At the HSE06 hybrid DFT level, LiSr2CuO4 (P4/mmm, tetragonal) (constrained to the LiSr2AgO4 lattice) shows a theoretical band gap of 1.70 eV.
At the GW (G0W0@r²SCAN) level, CuInSeS (Cc) shows a theoretical band gap of 0.34 eV. As measured, CuInSeS (alloy, I-42d) has a band gap of 1.2 eV.
According to MN12-SX, Pt2Al (Pnma, orthorhombic) has a theoretical band gap of 0.00 eV.
According to DFT (PBEsol), Mo2GaC MAX phase (P63/mmc, hexagonal) (under uniaxial strain of +0.75% in the [11-20] direction) has a theoretical band gap of 0.00 eV. Experiment gives unstrained Mo2GaC (P63/mmc) a band gap of 0 eV (a metal, no gap).
According to HSE06 hybrid DFT, GdVO4 (I41/amd) (-2.4% uniaxial strain along [001]) has a theoretical band gap of 4.51 eV.
At the HSE06+D3 level, CaMgP2Te3Se3 (P1, triclinic) shows a theoretical band gap of 2.28 eV.
According to DFT (PBEsol), Ti8Al4CN3 (P-3m1, trigonal) (under uniaxial strain of -1% in the [1-100] direction) has a theoretical band gap of 0.00 eV.
According to HSE06 hybrid DFT, Cs2AuRhCl6 (Fm-3m, cubic) has a theoretical band gap of 1.14 eV.
According to r²SCAN+D3(BJ), AlGaS2Se (Cmc21, orthorhombic) ((010)-plane biaxial strain: -0.8%) has a theoretical band gap of 2.67 eV.
According to GW (G0W0@PBEsol), ordered SrIn1.5Ga0.5O4 (R-3m, rhombohedral) has a theoretical band gap of 3.16 eV.
At the HISS level, Xe (P63/mmc) (-3.6% biaxial strain in the (0001) plane, other dimensions held) shows a theoretical band gap of 7.84 eV. Experimentally, unstrained Xe (solid, Fm-3m) has a band gap of 9.33 eV.
According to HSE06 hybrid DFT, RuCo2NiAl4 (P4/mmm, tetragonal) (+2.4% biaxial strain parallel to (100), zero out-of-plane strain) has a theoretical band gap of 0.00 eV.
According to evGW0@r²SCAN, MgAg2GeTe4 (P1, triclinic) has a theoretical band gap of 0.62 eV.
At the HSE06 hybrid DFT level, Ti2Cr2CN3 (Cmm2, orthorhombic) (ε = +1.5% along [001], all other strain components zero) shows a theoretical band gap of 0.00 eV.
At the HSEsol level, ordered CdS0.4Se0.4Te0.2 (P1, triclinic) (Cm configuration, 58% heteroatomic pairs) shows a theoretical band gap of 0.00 eV.
According to PBEsol+SOC, YSH (P-6m2, hexagonal) has a theoretical band gap of 1.45 eV.
At the LAK level, CaLa2Nb2O9 (I4/mmm, tetragonal) shows a theoretical band gap of 2.19 eV.
According to r²SCAN+D4, Li4CdN2 (C2/m, monoclinic) has a theoretical band gap of 0.92 eV.
At the HSE06 hybrid DFT level, RbY2TlSe4 (P-6m2, hexagonal) (+2% biaxial strain parallel to (11-20), zero out-of-plane strain) shows a theoretical band gap of 2.59 eV.
At the TASK level, BaLuTe2F (P4/mmm, tetragonal) shows a theoretical band gap of 2.03 eV.
At the HSE06 hybrid DFT level, YCoRuGe2 (I-4m2) shows a theoretical band gap of 0.00 eV.
According to HSE06 hybrid DFT, Co4Pd3Fe2 (C2/m, monoclinic) has a theoretical band gap of 0.00 eV.
According to WC, PdGeS (Pca21, orthorhombic) (remark: doubtful: the gap is so narrow that the bands may be crossed or inverted) has a theoretical band gap of 0.12 eV.
According to LAK, Be8CoIrAl2 (P-4m2, tetragonal) (under uniaxial strain of +0.5% in the [100] direction) has a theoretical band gap of 0.48 eV.